GGA-PBEsol gives hcp Sc (space group P63/mmc) (at 6 GPa) a calculated bandgap of 0.00 eV. Measurements on Sc (P63/mmc) at ambient pressure find a band gap of 0 eV (a metal, no gap).
GGA-PBEsol predicts that VNbCN (space group R3m) has a formation energy per atom of -0.87 eV atom⁻¹.